Simulation summary

crystal	symmetry	theory	electronic band gap at the r2SCAN level without SOC [eV]	expt.
K3Sc3HfS8	No. 166	r2SCAN	1.92	-
C30H24N6	P-1	r2SCAN	1.96	-
CaS2O7	No. 2	r2SCAN	6.53	-
Na3Ca2PaSe6	No. 12	r2SCAN	1.99	-
KLi2TlF6	No. 146	r2SCAN	3.59	-
Re4O9Cl8	P-1	r2SCAN	1.12	-
C29H29NO8S2	No. 1	r2SCAN	4.03	-
B20 RuGe	No. 198	r2SCAN	0.18	band gap 0.15 eV (B20 cubic, ceramic, electrical resistivity)